Computed values

r²SCAN+rVV10 predicts that CsPbI3 (Fddd) has a net spin moment of 0.00 μB/atom. r2SCAN gives SbOF (P2₁2₁2₁) an energy relative to the most stable decomposition products of 27 meV per atom. r2SCAN predicts that YScS₃ (Pnma) has a net spin moment of 0.00 μB/atom. HSE06 predicts that NaSr2Sb (Fm-3m) has a calculated VBM–CBM gap of 0.00 eV. r2SCAN predicts that LuNiPb (P6̄2m) has an E_f of -0.44 eV per atom. r²SCAN+rVV10 gives Mg₃Fe₂O₄(OH)₄ (P3̄m1) a largest site-resolved magnetic moment of 3.50 Bohr magnetons, a Js of 0.00 T and an energy by which FM order is favored over the best competing order of -274 meV per magnetic atom. r²SCAN+rVV10 predicts that TlAgS (P4/nmm) has a net spin moment of 0.00 μB/atom. r2SCAN gives ZrNbGe (I4/mmm) an incompressibility of 152 GPa. PBE predicts that ordered Ta₀.₈Nb₀.₂B (Cmcm) has a cell volume per atom of 11.4 Å3/atom. PBE predicts that LaNi₂Al₃ (Cmcm) has a density ρ of 5.44 g/cm³, an energy relative to the most stable decomposition products of -21 meV per atom, a cohesive energy per atom of 4.63 eV per atom and a total density of states (TDOS) at EF of 0.50 per eV per atom. r2SCAN predicts that Pt₂NiSi (Fmmm) has a density ρ of 14.90 g/cm³, an energy relative to the most stable decomposition products of 72 meV per atom, a cohesive energy per atom of 5.68 eV per atom and a total density of states (TDOS) at EF of 0.26 per eV per atom. r²SCAN+rVV10 gives NaAuTe₄ (P2/c) an incompressibility of 21 GPa. r²SCAN+rVV10 gives MnGaSb₂O₆ (P1) an E_f of -1.75 eV per atom. diffusion Monte Carlo on cohesion (with LDA's fixed nodes) predicts that MgZrN2 (I41/amd) has a diffusion Monte Carlo cohesive energy of 5.88 eV per atom. r²SCAN+rVV10 gives KCrVO₆ (P1̄) a modulus of elasticity in shear of 11.4 GPa and a modulus of elasticity of 29.9 GPa. r2SCAN gives Cu₃ZrF₁₃ (Cm) a net spin moment of 0.35 μB/atom. PBEsol gives WO₃ (I4/mcm) a net spin moment of 0.00 μB/atom. r2SCAN gives YCuSb₂ (P4/nmm) (NSP calculation) a density ρ of 7.19 g/cm³, a cohesive energy per atom of 3.98 eV per atom and a total density of states (TDOS) at EF of 0.296 per eV per atom. r²SCAN+rVV10 predicts that K4SrU3O12 (Im-3m) has a cell volume per atom of 16.3 Å3/atom. When K4SrU3O12 (Im-3m) is measured, the volume is 16.23 Å³/atom (diffraction). PBE gives hexagonal Pt₂Si an incompressibility of 201 GPa. PBE gives SrI₂ (Pnma) a calculated VBM–CBM gap of 3.83 eV. HSE06 gives LaCl₂F (C2/c) a calculated VBM–CBM gap of 6.50 eV. r2SCAN gives Mo₃P (I4̄2m) an occupied Mo d-band center of -2.96 eV. r²SCAN+rVV10 with independent particles and HSE06's gap, at 589 nm gives HgZn₂Cl₆ (C2/m) (gap: HSE06, wavelength: 589, thickness: 500) an index of refraction at λ = 589 nm (if hν is below the direct bandgap) of 1.93 and a Δn at 589 nm (for hν < direct Eg) of 0.123.